With r2SCAN+rVV10 shifted to the HSE06 gap, we obtain for Al1 Cs1 P2 S1 Se6 [C2] a calculated onset above band gap of 0.20 eV, an onset of direct absorption at 10 per μm of 2.98 eV, a direct absorption at 589 nm of 0.00 per μm and an efficiency of an ideal solar cell 0.5 μm thick by direct absorption of 9.5 %.
Calculations on NaHSeO4 [P21/c] with r2SCAN yield an electron effective mass of 0.64 electron masses.
Calculations on O7 Sr2 Ta2 [Cmcm] with r2SCAN yield an elastic constant (C11) of 362 GPa, an elastic constant (C12) of 76.2 GPa, an elastic constant (C13) of 112 GPa, an elastic constant (C22) of 190 GPa, an elastic constant (C23) of 68.0 GPa and an elastic constant (C33) of 261 GPa.
With r2SCAN, we obtain for H5 K3 O14 P4 [C2/c] a gap slope with pressure of 137 meV/GPa, a calculated gap slope with log volume of -3.21 eV, a calculated least direct gap slope with log volume of -3.46 eV and a hydrostatic bulk modulus of 23.5 GPa.
With r2SCAN+U, we obtain for Li6FeCl8 [I4/mmm] a bulk over shear modulus of 2.72, a longitudinal sound speed of 4.42 km/s, a transverse sound speed of 2.20 km/s, a mean sound speed of 2.46 km/s, a Debye temperature of 280 K and a minimum lattice thermal conductivity of 0.71 W/(m K).
Calculations on ordered CaSe₀.₂₅S₀.₇₅ [P2/c] with r2SCAN yield an electron effective mass of 0.42 electron masses.
Calculations on Ce1 F6 Rb3 [Fm-3m] with r2SCAN+U yield an electron density of states mass of 0.46 m_e, an effective density of conduction states at 300 K of 7.9e+18 per cm³, a distance to the next conduction band of its spin of 0.99 eV, a distance to the conduction bottom of the other spin of 0.02 eV, a hole density of states mass of 29 m_e and an effective density of valence states at 300 K of 4e+21 per cm³.
With r2SCAN, we obtain for ZrBeGe [P63/mmc] a colour CIELAB (L*) of 76, a colour CIELAB (a*) of 0.00, a colour CIELAB (b*) of 4 and a colour CIELAB (C*) of 4.
Calculations on Ag1 La2 Rh2 [Immm] with r2SCAN yield a nearest neighbours (Rh–Ag) of 2.79 Å and a nearest neighbours (La–Rh) of 2.88 Å.
With r2SCAN, we obtain for Ba3 Li4 P4 [Immm] a mean Bader basin volume (Li) of 4.0 Å³, a mean Bader basin volume (Ba) of 27.0 Å³ and a mean Bader basin volume (P) of 38.0 Å³.
With r2SCAN+rVV10, we obtain for C10H7BF2N2O2 [P-1] an electron effective mass of 5.90 electron masses.
Calculations on Am1 K1 O4 [C2/c] with r2SCAN yield a hole mass (along b) of 3.0 m_e and a hole mass (along c) of 3.6 m_e.
Calculations on Al3 C3 Hf2 Mn4 [C2/c] with r2SCAN yield a mean Bader charge (Hf) of 1.71 e, a mean Bader charge (Mn) of 0.32 e, a mean Bader charge (Al) of 0.04 e and a mean Bader charge (C) of -1.61 e.
Calculations on Cs1 F6 Li1 Pb1 [P312] with r2SCAN yield a mean Bader basin volume (Cs) of 37.3 Å³, a mean Bader basin volume (Li) of 3.0 Å³, a mean Bader basin volume (Pb) of 13.3 Å³ and a mean Bader basin volume (F) of 17.2 Å³.
Calculations on Al [I4/mmm] with r2SCAN yield a volume of 16.4 Å³ per atom. In the lab, Al (Fm-3m) shows a volume of 16.60 Å³/atom (diffraction).
Calculations on Ga1 Pt1 Sm1 [Pnma] with r2SCAN yield an absorption of a small sphere in water (400 to 700 nm) of 21 μm²/μm³ and an absorption of a small sphere in water (700 to 1350 nm) of 5.6 μm²/μm³.
Calculations on Pd1 Sn1 Te3 [C2/m] with r2SCAN+SOC yield a valence spin splitting of 0.00 meV, a valence spin splitting coefficient α of 0.00 eV Å, a conduction spin splitting of 0.00 meV and a conduction spin splitting coefficient α of 0.00 eV Å.
With r2SCAN, we obtain for Ni2 Pt1 Y2 [Immm] a width of hyperbolic range of 0.00 eV and a mean interband ε2 from 800 to 2500 nm of 30.
With r2SCAN, we obtain for Ba2 Pd1 Sn3 [Fmmm] an absorption of a small sphere in water (400 to 700 nm) of 16 μm²/μm³ and an absorption of a small sphere in water (700 to 1350 nm) of 6.9 μm²/μm³.
With r2SCAN, we obtain for Fe2 Na3 S4 [Pnma] a formation energy of -1.04 eV per atom.
Calculations on Ca1 Cu8 Sn3 [P3m1] with r2SCAN yield a reflectance (450 nm) of 66 %, a reflectance (550 nm) of 69 %, a reflectance (633 nm) of 73 % and a reflectance (650 nm) of 73 %.
With r2SCAN, we obtain for Co4PdPt4 [I4/mmm] an interband ε2 (3 eV) of 11 and an interband ε2 (5 eV) of 5.6.
With r2SCAN, we obtain for Ru1 Ta4 W1 [P4/mmm] a bulk modulus of 245 GPa.
Calculations on MnPtZn2 [Fm-3m] with r2SCAN yield a states at the Fermi level per eV per atom of its element (Mn 3d) of 0.37, a states at the Fermi level per eV per atom of its element (Pt 5d) of 0.18 and a states at the Fermi level per eV per atom of its element (Zn 3d) of 0.007.
Calculations on LaPd2CuGa2 [Cmmm] with r2SCAN yield a plasma frequency of 4.91 eV, a rms Fermi velocity of 5.08 ×10⁵ m/s, a resistivity times mean free path of 11.4 ×10⁻¹⁶ Ω m², a lowest plasma frequency of 3.78 eV, a highest plasma frequency of 6.13 eV and a resistivity times mean free path along best axis of 8.13 ×10⁻¹⁶ Ω m².
Calculations on Ni3Si2 [Cmcm] with r2SCAN yield a mean Bader basin volume (Ni) of 11.1 Å³ and a mean Bader basin volume (Si) of 11.1 Å³.
Calculations on K3SrPu2O9 [Cm] with r2SCAN yield an electron effective mass of 5.80 electron masses.
Calculations on Ge2 Mn1 O6 [C2/c] with r2SCAN+U yield a calculated least direct gap of 2.08 eV.
Calculations on AgScS2 [R3m] with r2SCAN yield a shear modulus of 22.1 GPa, a Young's modulus of 60.2 GPa, a Poisson ratio of 0.36, a density of 4.32 g/cm³, a hydrostatic bulk modulus of 72.0 GPa and a universal anisotropy index of 2.7.
Calculations on Ba2 Mn1 O6 Ta1 [C2/c] with r2SCAN+U yield an electrons per atom (filled shells, Ba 5p) of 5.9, a band centre from the valence band top (filled shells, Ba 5p) of -11.02 eV, an electrons per atom (filled shells, Mn 3d) of 4.9, a band centre from the valence band top (filled shells, Mn 3d) of -3.77 eV, an electrons per atom (filled shells, Ta 5d) of 2.5 and a band centre from the valence band top (filled shells, Ta 5d) of -4.20 eV.
Calculations on Ca2 O1 Sn1 Y1 [P4/mmm] with r2SCAN yield a shear modulus of 49.3 GPa, a Young's modulus of 120 GPa, a Poisson ratio of 0.21, a density of 4.61 g/cm³, a hydrostatic bulk modulus of 69.7 GPa and a universal anisotropy index of 0.06.
Calculations on B2 C1 Dy1 Rh2 [I4/mmm] with r2SCAN yield a nearest neighbours (B–C) of 1.49 Å, a nearest neighbours (Rh–B) of 2.18 Å and a nearest neighbours (Dy–C) of 2.66 Å.